Computed values

Calculations on orthorhombic-I ZrO2 [Pbca] (+1.6% biaxial strain in the (001) plane) with DFT (r2SCAN) yield a volume of 11.6 Å³ per atom. Measurements on unstrained ZrO2 (P21/c) find a volume of 11.88 Å³/atom (diffraction).

Calculations on AlCuZr$_{2}$ [No. 123] with DFT (LDA) yield a volume of 17.0 Å³ per atom.

Calculations on Zn$_{5}$MgSe$_{2}$Te$_{4}$ [No. 156] (-1.2% biaxial strain in the (0001) plane) with DFT-PBEsol yield a volume of 26.3 Å³ per atom.

With LAK, we obtain for powellite (MoCaO$_{4}$) (+1.6% biaxial strain in the (100) plane) a volume of 13.3 Å³ per atom. In the lab, unstrained MoCaO4 (I41/a) shows a volume of 12.99 Å³/atom (298 K, diffraction).

Calculations on Ga$_{2}$CaSr$_{2}$P$_{4}$ [No. 1] (+1.5% uniaxial strain along [100]) with DFT-PBEsol yield a volume of 23.6 Å³ per atom.

Calculations on GaZnAgSe$_{3}$ [No. 8] (+1.5% uniaxial strain along [010]) with DFT (r2SCAN) yield a volume of 24.3 Å³ per atom.

With DFT-PBEsol, we obtain for ZrIr7 [Fm-3m] (+2% uniaxial strain along [110]) a volume of 14.8 Å³ per atom.

With DFT (r2SCAN), we obtain for Zn$_{2}$Co$_{3}$Nb$_{2}$ [No. 166] (spins ferromagnetic) a volume of 14.0 Å³ per atom.

With r²SCAN+D3(BJ), we obtain for C$_{2}$H$_{12}$F$_{6}$N$_{2}$Si [No. 15] a volume of 8.9 Å³ per atom.

Calculations on VInO$_{4}$-III (+1% biaxial strain in the (001) plane) with hybrid DFT (HSE06) yield a volume of 13.8 Å³ per atom. In the lab, unstrained VInO4 (Cmcm) shows a volume of 13.53 Å³/atom (diffraction).

With GFN1-xTB (tight binding), we obtain for TaNb$_{11}$ [No. 65] a volume of 18.8 Å³ per atom.

With rev-vdW-DF2, we obtain for Pt$_{3}$SeS$_{3}$Te$_{2}$ [No. 156] (P3m1 order with 67% unlike pairs) a volume of 20.3 Å³ per atom.